Calculated properties

Crystal & Space group & Case & experiment & Method & Remark & Result \\
\hline
Si5GeP8 & Pm & - & - & PET-MAD-S 1.6 (machine-learned potential) & - & volume 20.6 Å³/atom \\
GeSiN2O & Cm & +2% uniaxial strain along [010] & - & DFT (LDA) & doubtful & hole mass (harmonic mean over directions) 2.422 m_e \\
Al3Co & P4/mmm, tetragonal & +1.6% biaxial strain in the (001) plane & - & PET-OMat-S (machine-learned potential) & - & volume 14.5 Å³/atom \\
CSi & Amm2, orthorhombic & +3% biaxial strain in the (001) plane & - & DFT-PBE & - & energy relative to the unstrained cell 22.13 meV/atom; mean in-plane stress, positive in tension 10.09 GPa \\
O2Si & C2/c, monoclinic & +1.6% biaxial strain in the (010) plane, other dimensions held & - & DFT-PBE & - & energy relative to the unstrained cell 1.982 meV/atom; mean in-plane stress, positive in tension 1.496 GPa \\
GeHf3O8 & C2, monoclinic & +1.12% shear strain between [001] and [010] & - & DFT-HSE06 & - & calculated smallest direct gap 6.027 eV \\
C2SiTi & P63mc, hexagonal & at 4 GPa & - & DFT-PBE & - & lowest optical phonon at the zone centre (negative if imaginary) 100.5 cm⁻¹ \\
Bi5Pd3Rh3Sb & Cm, monoclinic & - & - & MACE-MPA-0 (machine-learned potential) & - & volume 22.0 Å³/atom \\
ordered GaTe0.5Se0.5 & P-6m2, hexagonal & - & GaTe0.5Se0.5 (alloy, monoclinic, C2/m): band gap 1.8 eV (nanostructure, photoluminescence) & revPBE+D3(BJ) & - & calculated smallest direct gap 0.172 eV \\
Mg6ZnO7 & R-3m & -0.5% biaxial strain in the (11-20) plane & - & PET-OMAD-S+D3(BJ) (machine-learned potential) & - & volume 9.1 Å³/atom \\
InNa2Sn & P63/mmc, hexagonal & - & - & MACE-MPA-0 (machine-learned potential) & - & volume 29.5 Å³/atom \\
ordered Pt2Ge0.25Si0.75 & Pm, monoclinic & - & - & DFT-PBEsol & - & density 16.18 g/cm³; mean distance to the nearest neighbour 2.379 Å; lattice constant a 6.484 Å; lattice constant b 3.630 Å; lattice constant c 7.492 Å; β of the conventional cell 90.45 ° \\
ordered Na0.75Li0.25S & P-3m1, trigonal & - & - & HSE06@PBE & - & calculated band gap 2.39 eV \\
GeO6Si2 & C222, orthorhombic & +0.75% biaxial strain in the (001) plane & - & DFT-PBE & - & volume 14.9 Å³/atom \\
B2GaP3 & Cmc21, orthorhombic & +2.4% biaxial strain in the (100) plane & - & PBE+D3(BJ) & - & energy relative to the unstrained cell 16.38 meV/atom; mean in-plane stress, positive in tension 7.302 GPa \\
Mo5N6Zr & C2/m, monoclinic & +2% biaxial strain in the (010) plane & - & PET-OMAD-S (machine-learned potential) & - & energy relative to the unstrained cell 15.35 meV/atom; mean in-plane stress, positive in tension 12.01 GPa \\
Al3As2P & P3m1, trigonal & - & - & PET-OMAD-S (machine-learned potential) & - & volume 22.0 Å³/atom \\
CdCoF6Rb & Imma, orthorhombic & - & - & DFT-r2SCAN & - & net magnetic moment 0.00 μB/atom \\
CaO2SeZr & P4/mmm, tetragonal & - & - & DFT-PBEsol & - & lowest optical phonon at the zone centre (negative if imaginary) -226.0 cm⁻¹; mean electronic relative permittivity 6.146; long-wavelength refractive index (mean over directions) 2.479; birefringence (extraordinary less ordinary index) 0.040 \\
GeS4Sb2 & - & atomically thin sheet & - & DFT-r2SCAN & doubtful & electron affinity 4.88 eV \\
cubic CTa & - & - & bulk modulus 283 GPa (rock salt, single crystal, from measured single-crystal elastic constants) & DFT-PBEsol & - & bulk modulus 345 GPa \\
Ti2SiGe & Pmmm & +2.4% biaxial strain in the (100) plane & - & DFT-r2SCAN & - & volume 15.7 Å³/atom \\
HfNi6Si6 & P6/mmm, hexagonal & - & - & DFT-PBE & - & net magnetic moment 0.00 μB/atom \\
Ni2GeSi & Pmc21 & -2.4% uniaxial strain along [100] & - & DFT-PBEsol & - & density of states at the Fermi level 0.306 states/eV per atom; energy relative to the unstrained cell 1.811 meV/atom; uniaxial stress, positive in tension -1.309 GPa \\